DFT results

## 1T-titanium diselenide, two-dimensional structure, 1 layer
rev-vdW-DF2 results
remark: doubtful
work function Φ: 5.5 eV

## rutile chromium dioxide (P42/mnm), (100) surface plane, 11.0 Å film
DFT (PBEsol) results
work function Φ: 6.0 eV

## CdLa2Si (Amm2), (010) surface plane, 9.1 Å film
DFT (PBE) results
work function Φ: 2.9 eV

## 3R-TaS2 (R3m), sheet, 4 layers
DFT-LDA results
work function Φ: 6.2 eV
lab value: TaS2 (P63/mmc): work function = 5.6 eV

## GeNiTi (Pnma), (010) surface plane, 7.4 Å film
DFT-LDA results
work function Φ: 4.7 eV

## CoCuNi (I4mm), (100) surface plane, 4.9 Å film
DFT (r2SCAN) results
work function Φ: 4.3 eV

## Pb3Sn, (0001) film, about 11 Å thick, with In for the outermost Pb
DFT (r2SCAN) results
remark: doubtful
work function Φ: 4.3 eV

## L12 Pt3Ti (Pm-3m), (111) surface plane, 11.3 Å film
optB88-vdW results
work function Φ: 5.4 eV
lab value: work function = 5.02 eV (single crystal, (111) face, ultraviolet photoelectron spectroscopy)

## zirconium ditelluride (P-3m1), two-dimensional structure, 3 layers
DFT-LDA results
work function Φ: 5.1 eV

## As2CaCo2, (101)-oriented film, about 11 Å thick (on the ordered crystal's own axes), with Ge for the outermost As
DFT (PBEsol) results
work function Φ: 4.5 eV

## Fe2CoNi (P4/mmm), (110) surface, 6.2 Å film
DFT (PBE) results
work function Φ: 4.8 eV

## Cu2Pt (P21/m), (001) surface plane, 12.8 Å film
DFT (r2SCAN) results
work function Φ: 5.2 eV

## B1 zirconium nitride, (001) surface plane, 6.8 Å film
DFT (PBEsol) results
remark: doubtful
work function Φ: 2.3 eV
lab value: ZrN (Fm-3m): work function = 3.9 eV

## Cu2LaSn2 (P4/nmm), (100) surface plane, 9.0 Å film
DFT (r2SCAN) results
work function Φ: 4.1 eV

## Cu5Ni (C2/m), (100) surface plane, 11.4 Å film
DFT (r2SCAN) results
work function Φ: 4.5 eV

## HfSn2, (0001)-oriented film, about 13 Å thick, with In for the outermost Sn
DFT (r2SCAN) results
work function Φ: 3.9 eV